Computed values

In experiments on MnPtSb (F-43m), the ordered moment is 4.02 μB (half-Heusler, for Mn, spin moment only, XMCD sum rules).
Task: estimate the PBE result for half-Heusler MnPtSb.
Answer: density of states within about 0.2 eV of the Fermi energy 0.304 states/eV per atom, Fermi-surface average of vF 7.070 10⁵ m/s, largest single-site spin moment (m_max) 3.875 μB, direction-averaged Drude plasma frequency 4.660 eV and ⟨ρλ⟩ (orientational average) 17.50 10⁻¹⁶ Ω m²

Task: estimate the PBE result for ReMoO6 (Cmmm, No. 65) (under biaxial strain of +0.75% in the (100) plane).
Answer: a-axis length 7.376 Å, lattice parameter b 12.92 Å, length of lattice vector c 7.646 Å, ρ_calc 5.172 g/cm³, average nearest-neighbor distance ⟨dNN⟩ 1.892 Å and shortest Mo–X distance (X in the first shell) 1.897 Å

In the lab, FePt (P4/mmm) at ambient pressure shows a saturation moment per atom of 1.7 μB (magnetization).
Q: What does PBEsol give for FePt (P-6m2, No. 187) (P = 8 GPa)?
A: The magnetic moment is 1.5 μB per atom.

Task: estimate the LDA result for Pb3Hg3Zn2Se8 (Cmm2, No. 35).
Answer: mean atomic volume 30 Å³ per atom

Q: What does r2SCAN give for Rh3Si2Se2 (R-3m, No. 166)?
A: The density of states within about 0.2 eV of the Fermi energy is 0.415 states/eV per atom, the Hill shear modulus is 65.37 GPa, the Hill-averaged Young's modulus is 168.6 GPa, the C11 is 216.6 GPa, the C12 is 81.83 GPa and the C13 is 86.36 GPa.

Q: What does rev-vdW-DF2 give for B6N5P (P-6m2, No. 187) (P = 4 GPa)?
A: The mean atomic volume is 9 Å³ per atom.

Q: What does r2SCAN give for ThCr2B6 (Immm, No. 71) (-1% strain applied along the [001] axis)?
A: The maximum first-shell Th–neighbour separation r_max is 3.526 Å and the average lateral strain is 0.205 %.

Task: estimate the PBEsol result for CoIr2RuSi4 (Pm, No. 6) (P = 6 GPa).
Answer: density of states within about 0.2 eV of the Fermi energy 0.282 states/eV per atom, spin polarisation of the electronic states near the Fermi level -28.81 % and largest single-site spin moment (m_max) 0.275 μB

Q: What does optB86b-vdW give for TiWCu2 (Pmm2, No. 25) (at the lattice parameters of TiTaCu2)?
A: The density of states within about 0.2 eV of the Fermi energy is 0.839 states/eV per atom and the Fermi-surface average of vF is 3.642 10⁵ m/s.

Task: estimate the HSE06 result for La2YAlO6 (R-3, No. 148).
Answer: calculated E_gap 6.3 eV

Task: estimate the PBE result for CuPt-ordered InGaSb2 (P = 6 GPa).
Answer: volumetric change -10.60 %

Q: What does PBEsol give for CsTlNb2O7 (P4/mmm, No. 123) (P = 8 GPa)?
A: The volumetric change is -8.303 %.